Calculated properties

n = 2 Ruddlesden–Popper Ba₃Hf₂S₇ by DFT-HSE06 -> computed band gap E_g 1.47 eV
monoclinic AgBiCuF₈ in Cm, #8, uniaxial strain ε = -0.75% along [100] by DFT-PBEsol -> computed band gap E_g 0.00 eV
Hf3Zr2NbN6 in P3m1 by HISS -> computed band gap E_g 0.00 eV
Pt2In3 in P-3m1, -1.5% uniaxial strain along [0001] by DFT-PBEsol -> computed band gap E_g 0.00 eV
W2Ru in P-3m1 by DFT-HSE06 -> computed band gap E_g 0.00 eV
monoclinic CaO₅Te₂ in C2/c, #15 by DFT (LDA) -> computed band gap E_g 2.74 eV
cubic PdPt₇ in Fm3̄m, #225, external pressure of 6 GPa by DFT-PBEsol -> computed band gap E_g 0.00 eV
CdSn2ZnO4 in Imm2 by evGW0@r2SCAN -> computed band gap E_g 1.98 eV
rhombohedral Hf₃PdPtZr₃ in R3, #146 by optPBE-vdW -> computed band gap E_g 0.00 eV
Hf3Co2Pd2Si5 in Pmm2 by DFT-r2SCAN -> computed band gap E_g 0.00 eV
TiNi2Pt in P4/mmm, -1.5% biaxial strain in the (001) plane by optB88-vdW -> computed band gap E_g 0.00 eV
tetragonal Li₂MgS₄Si in I4̄, #82, biaxial ε_∥ = +1%, (001) plane by GLLB-SC -> computed band gap E_g 6.04 eV
tetragonal ClOY in P4/nmm, #129 by DFT-HSE06 -> computed band gap E_g 6.40 eV
chalcopyrite As₂SiZn by DFT-PBEsol -> computed band gap E_g 1.03 eV [lab value: band gap 1.7 eV]
monoclinic NiP₃Si₂ in Cm, #8 by SCAN -> computed band gap E_g 0.00 eV
orthorhombic NbPV₂ in Cmcm, #63 by optPBE-vdW -> computed band gap E_g 0.00 eV
Ti5Ta4Co in P4/mmm by DFT-HSE06 -> computed band gap E_g 0.00 eV
CuCNO in P63mc by DFT-HSE06 -> computed band gap E_g 3.29 eV
trigonal BCaO₅Sb in P3₁21, #152 by DFT-HSE06 -> computed band gap E_g 3.18 eV
monoclinic In₃SbTe₆ in P2₁/m, #11 by HSEsol -> computed band gap E_g 0.83 eV
rhombohedral GeO₈PbS₂ in R3̄m, #166 by DFT (LDA) -> computed band gap E_g 2.81 eV
monoclinic NbRb₃Se₃Te in Cm, #8, Cm-ordered, unlike-pair fraction 53% by DFT-HSE06 -> computed band gap E_g 2.62 eV
orthorhombic CrSb₂Ti₆ in Amm2, #38, uniaxial strain ε = +2% along [001] by OFR2 -> computed band gap E_g 0.00 eV
tetragonal B₂Zr₃ in P4/mbm, #127 by DFT (LDA) -> computed band gap E_g 0.00 eV